| Compound | Symmetry | Case | Method | Remark | Result | lab value |
|---|---|---|---|---|---|---|
| Zn2SSe | R3m, #160 | uniaxially strained by -0.8% along [0001] | Stillinger-Weber (force field) | - | V/N 21 Å^3/atom | - |
| V4Sb2O9 | Pbam, #55 | - | r²SCAN | - | maximum site-projected spin moment 1.920 μB | - |
| TiFeLaCaO6 | F-43m, #216 | - | r²SCAN | - | maximum site-projected spin moment 4.098 μB | - |
| Sc2YLaO6 | Cm, #8 | (001)-plane biaxial strain: +2%, cell clamped out of plane | GGA-PBE | - | calculated direct band gap 3.556 eV | - |
| Nb3TaO8 | C222 | - | r²SCAN | - | lattice parameter along the a axis 5.692 Å; lattice parameter b 8.832 Å; c lattice constant 5.710 Å; calculated density 6.800 g/cc; mean nearest-neighbor separation 1.988 Å; minimum distance from Nb to its nearest neighbors 1.952 Å | - |
| TiCrAgS4 | P2/m, #10 | - | GGA-PBEsol | - | electronic DOS in a window of about ±0.2 eV centered on the Fermi energy 0.198 states/eV per atom; electron spin polarization in an energy window around EF 19.59 %; maximum site-projected spin moment 2.644 μB | - |
| SrHfO3 | Cmcm | - | r2SCAN+rVV10 | doubtful: it includes the strain energy of another functional's geometry | formation energy from the elements -3.8 eV atom⁻¹ | SrHfO3 (Pnma): formation enthalpy = -1784 kJ/mol, or -3.697 eV/atom (298 K, Kubaschewski's thermochemical tables) |
| Ge5Si3 | P3m1, #156 | uniaxially strained by +0.8% along [1-100] | GFN1-xTB (tight binding) | - | V/N 24 Å^3/atom | - |
| GeSb2Se2Te2 | - | sheet, -2% uniaxial strain in its plane, at right angles to a shortest lattice vector | r²SCAN | doubtful | E_vac − E_VBM 4.5 eV | - |
| Co9MoTa2 | R3m, #160 | (0001) in-plane biaxial strain of -0.8% | EAM (force field) | - | V/N 12 Å^3/atom | - |
| Cu3Au-type Pt3Ti | - | - | GGA-PBE | - | V/N 15 Å^3/atom | volume = 14.80 Å³/atom (diffraction) |
| Nb4S5Se3 | P3m1, #156 | (0001) in-plane biaxial strain of +1% | GFN1-xTB (tight binding) | - | calculated E_gap 0.0 eV | - |
| NbTa2Si6 | C222, #21 | (001) in-plane biaxial strain of -1.5% | WC | - | calculated E_gap 0.0 eV | - |
| InCu | P4/mmm, #123 | initial symmetry P4/mmm | r²SCAN | - | formation energy from the elements 0.1 eV atom⁻¹ | - |
| BiCdO2Cl | P2_1/m, #11 | uniaxial [001] strain of +1%, laterally clamped | PBE+D3(BJ) | - | elastic strain energy 0.432 meV per atom; uniaxial stress (tension positive) 0.947 GPa | - |
| Mo3W3Ta | Cm, #8 | - | EAM (force field) | - | VRH shear modulus G 127.2 GPa; Hill Young's modulus EH 330.4 GPa | - |